First-principles data

trifluoroarsine (space group #225) | GW (G0W0@PBE) | calculated smallest direct gap: 3.530 eV
cadmium metavanadate (space group #38) | B3PW91 | calculated smallest direct gap: 3.668 eV
BeCu2I4 (space group I-42m) | GFN1-xTB (tight binding) | calculated smallest direct gap: 3.783 eV
Ba4Zr3Se10 (space group I4/mmm) | GW (G0W0@r2SCAN) | calculated smallest direct gap: 1.067 eV
BiPO4 (space group I41/amd) | PBEsol | calculated smallest direct gap: 4.617 eV
P8S9 (space group #166) | HSE06+D3(BJ) | calculated smallest direct gap: 0.689 eV
C7HfSi6 (space group #44) | HSE06 | calculated smallest direct gap: 1.642 eV
InTaO4 (space group Cmcm), -1.6% biaxial strain in the (001) plane | M06-SX | calculated smallest direct gap: 5.505 eV
Zr4Pt4SnGeSi2 (space group Pm), -2.4% uniaxial strain along [001] | evGW@r2SCAN | calculated smallest direct gap: 1.435 eV
AgCaLaSe3 (space group #11) | HSE06 | calculated smallest direct gap: 1.656 eV | median energy of the optical transitions: 5.742 eV
Cu2I4Mg (space group #121) | GFN1-xTB (tight binding) | calculated smallest direct gap: 2.383 eV
AsBGaP (space group #25) | HSE03 | calculated smallest direct gap: 0.926 eV
SnPbCd2Br4I4 (space group P-1), +1.5% biaxial strain in the (100) plane | B3LYP | calculated smallest direct gap: 3.567 eV
BeAs2 (space group C2/c), -0.8% biaxial strain in the (001) plane | r2SCAN | calculated smallest direct gap: 0.646 eV
dibarium germanate (space group #139) | HSE06 | calculated smallest direct gap: 4.545 eV | median energy of the optical transitions: 10.58 eV
antipolar orthorhombic zirconium(IV) oxide, (001) in-plane biaxial strain of +1.6%, no out-of-plane cell relaxation | HSE06 | calculated smallest direct gap: 5.425 eV; vs experiment: unstrained ZrO2 (monoclinic, P21/c): smallest direct gap = 5.3 eV (electron energy loss spectroscopy)
Cl6CsHgTl (space group #149), +1% strain applied along the [11-20] axis | HSE06 | calculated smallest direct gap: 3.374 eV | energy relative to the unstrained cell: 0.045 meV/atom | uniaxial stress, positive in tension: 0.046 GPa
FHOZn (space group #31) | HSE06 | calculated smallest direct gap: 4.831 eV
skippenite (Bi2Se2Te) (space group #166), (11-20)-plane biaxial strain: +4.5% | r2SCAN+D3(BJ) | calculated smallest direct gap: 1.036 eV; vs experiment: unstrained Bi2Se2Te (alloy, R-3m): band gap = 0.25 eV (ARPES at 10-80 K)
LiNaS2Zn (space group #156), (0001)-plane biaxial strain: -0.75% | HSE06 | calculated smallest direct gap: 3.090 eV | hole mass (harmonic mean over directions): 0.753 m_e; vs experiment: unstrained LiNaS2Zn (alloy, P-3m1): band gap = 3.41 eV (UV-Vis transmission)
Hg2CdO3 (space group Cmc21), on the lattice of Hg2ZnO3 | B1WC (remark: doubtful) | calculated smallest direct gap: 1.098 eV
CdGeNa2Se2Te2 (space group #42) | HSE06 | calculated smallest direct gap: 1.164 eV
Mg2ZnBN3 (space group P63/mmc), -2.25% biaxial strain in the (0001) plane, other dimensions held | r2SCAN | calculated smallest direct gap: 1.342 eV
beta-InSe (space group P63/mmc) | B3PW91 | calculated smallest direct gap: 1.582 eV; vs experiment: band gap = 1.28 eV